Mo3 Re1 S5 Se3 (space group No. 156), +1.2% uniaxial strain along [11-20] by r2SCAN+D3(BJ) → lattice parameter a 3.217 Å, c 24.99 Å, theoretical density 6.415 g/cm³, nearest-neighbor distance averaged over all atoms 2.436 Å, d<sub>min</sub>(Re–first shell) 2.365 Å, longest center-to-vertex distance in the Re coordination polyhedron 2.541 Å
In<sub>2</sub>Bi (space group P6/mmm) by GGA-PBE → lattice parameter a 5.614 Å, c 3.283 Å, theoretical density 8.130 g/cm³, nearest-neighbor distance averaged over all atoms 3.255 Å; vs observed: a = 5.5, c = 3.29 Å (C32, disordered)
Mg3GdP2As (space group P63/mmc) by PBE+U → lattice parameter a 4.252 Å, c 20.93 Å
ordered GeS<sub>0.5</sub>Se<sub>1.5</sub> (space group C2), biaxial ε<sub>∥</sub> = +2%, (100) plane by GGA-PBE → lattice parameter a 11.00 Å, unit cell dimension b 6.189 Å, c 6.064 Å, theoretical density 3.930 g/cm³, nearest-neighbor distance averaged over all atoms 2.331 Å, d<sub>min</sub>(Ge–first shell) 2.263 Å
Ba<sub>4</sub>InNbO<sub>8</sub> (space group C2/m), at p = 3 GPa by r²SCAN → lattice parameter a 13.95 Å, unit cell dimension b 4.110 Å, c 8.284 Å, theoretical density 6.485 g/cm³, nearest-neighbor distance averaged over all atoms 2.203 Å, d<sub>min</sub>(In–first shell) 2.055 Å
HfZrTi2O8 (space group Cmm2), +1% uniaxial strain along [100] by r²SCAN → lattice parameter a 6.741 Å, unit cell dimension b 6.693 Å, c 6.184 Å, theoretical density 5.875 g/cm³, nearest-neighbor distance averaged over all atoms 1.977 Å, d<sub>min</sub>(Zr–first shell) 2.082 Å
delta3-MoN, biaxial ε<sub>∥</sub> = +2.25%, (0001) plane by LDA → lattice parameter a 5.779 Å, c 5.509 Å, theoretical density 9.166 g/cm³, nearest-neighbor distance averaged over all atoms 2.130 Å, d<sub>min</sub>(N–first shell) 2.118 Å, longest center-to-vertex distance in the N coordination polyhedron 2.204 Å; vs observed: unstrained MoN (hexagonal): density = 9.2 g/cm³ (298 K); unstrained MoN (hexagonal, N superlattice, P63mc): a = 5.725, c = 5.608 Å
MoSeTe, 2D slab by LDA → lattice parameter a 3.361 Å, nearest-neighbor distance averaged over all atoms 2.574 Å, separation of the outermost nuclei along the surface normal 3.462 Å
orthorhombic TmFe2C2 (space group Fddd, orthorhombic) by GGA-PBE → lattice parameter a 5.938 Å, unit cell dimension b 8.328 Å, c 8.904 Å
CuGeSb<sub>2</sub>Te<sub>5</sub> (space group P3m1), uniaxially strained by -0.5% along [1-100] by rev-vdW-DF2 → lattice parameter a 4.179 Å, c 16.69 Å, theoretical density 6.665 g/cm³, nearest-neighbor distance averaged over all atoms 2.900 Å, d<sub>min</sub>(Ge–first shell) 2.933 Å, longest center-to-vertex distance in the Ge coordination polyhedron 2.997 Å
Ge3SO6 (space group Cmcm), at 1 GPa by rev-vdW-DF2 → lattice parameter a 9.767 Å, unit cell dimension b 10.82 Å, c 5.480 Å, theoretical density 3.966 g/cm³, nearest-neighbor distance averaged over all atoms 1.763 Å, d<sub>min</sub>(Ge–first shell) 1.994 Å
SnWO<sub>5</sub> (space group Pmn2<sub>1</sub>), uniaxially strained by -1.2% along [001] by GGA-PBEsol → lattice parameter a 3.816 Å, unit cell dimension b 3.864 Å, c 13.29 Å, theoretical density 6.482 g/cm³, nearest-neighbor distance averaged over all atoms 1.883 Å, d<sub>min</sub>(O–first shell) 1.783 Å
Ta<sub>7</sub>NbC<sub>2</sub>N<sub>2</sub> (space group Pm) by r²SCAN → lattice parameter a 4.899 Å, unit cell dimension b 3.101 Å, c 10.76 Å, theoretical density 14.34 g/cm³, nearest-neighbor distance averaged over all atoms 2.171 Å, angle β between the conventional lattice vectors a and c 90.15 degrees
GaAl2Sb3 (space group Imm2) by r²SCAN → lattice parameter a 4.366 Å, unit cell dimension b 13.09 Å, c 6.162 Å, theoretical density 4.614 g/cm³, nearest-neighbor distance averaged over all atoms 2.665 Å
RbSr3AsSe2 (space group P4/mmm) by r²SCAN → lattice parameter a 6.499 Å, c 6.153 Å, theoretical density 3.713 g/cm³, nearest-neighbor distance averaged over all atoms 3.101 Å, d<sub>min</sub>(As–first shell) 3.076 Å, longest center-to-vertex distance in the As coordination polyhedron 3.250 Å
Ca2ZnN2 (space group I4/mmm) by GGA-PBEsol → lattice parameter a 3.550 Å, c 12.46 Å, theoretical density 3.670 g/cm³, nearest-neighbor distance averaged over all atoms 2.044 Å; vs observed: a = 3.583, c = 12.658 Å (powder X-ray diffraction)
TmFeGe (space group Pmc2<sub>1</sub>) by GGA-PBE → lattice parameter a 3.872 Å, unit cell dimension b 7.988 Å, c 6.936 Å
rock-salt SnP by GGA-PBEsol → lattice parameter a 5.516 Å, theoretical density 5.923 g/cm³, nearest-neighbor distance averaged over all atoms 2.758 Å; vs observed: a = 5.536 Å (NaCl type), density = 5.86 g/cm³ (NaCl type, high-pressure phase quenched to ambient, powder X-ray diffraction)
GeSiN<sub>2</sub>O (space group Cm), uniaxially strained by +2.4% along [001] by GGA-PBEsol → lattice parameter a 5.626 Å, unit cell dimension b 9.077 Å, c 5.114 Å, theoretical density 3.681 g/cm³, nearest-neighbor distance averaged over all atoms 1.715 Å, d<sub>min</sub>(Si–first shell) 1.638 Å
In<sub>2</sub>Ga<sub>2</sub>SSe<sub>3</sub> (space group P3m1), biaxial ε<sub>∥</sub> = -2%, (0001) plane by PBE+D3(BJ) → lattice parameter a 3.774 Å, c 16.39 Å, theoretical density 5.244 g/cm³, nearest-neighbor distance averaged over all atoms 2.522 Å, d<sub>min</sub>(Se–first shell) 2.478 Å, longest center-to-vertex distance in the Se coordination polyhedron 2.606 Å
ZnGeO3 (space group C2/c), +3.6% uniaxial strain along [001] by GGA-PBE → lattice parameter a 10.69 Å, unit cell dimension b 9.808 Å, c 5.691 Å, theoretical density 4.585 g/cm³, nearest-neighbor distance averaged over all atoms 1.821 Å, d<sub>min</sub>(O–first shell) 1.779 Å
ordered Cd<sub>0.5</sub>Hg<sub>0.5</sub>S (space group Cm), uniaxially strained by +1% along [100] by r²SCAN → lattice parameter a 15.58 Å, unit cell dimension b 4.176 Å, c 7.234 Å, theoretical density 6.048 g/cm³, nearest-neighbor distance averaged over all atoms 2.555 Å, d<sub>min</sub>(Cd–first shell) 2.548 Å
TaWRu<sub>3</sub>Co<sub>3</sub> (space group P4mm) by r²SCAN → lattice parameter a 3.742 Å, c 7.428 Å, theoretical density 13.49 g/cm³, nearest-neighbor distance averaged over all atoms 2.587 Å, d<sub>min</sub>(W–first shell) 2.602 Å, longest center-to-vertex distance in the W coordination polyhedron 2.686 Å
Se<sub>5</sub>S (space group P1), uniaxially strained by -2% along [001] by r2SCAN+D3(BJ) (remark: doubtful) → lattice parameter a 4.400 Å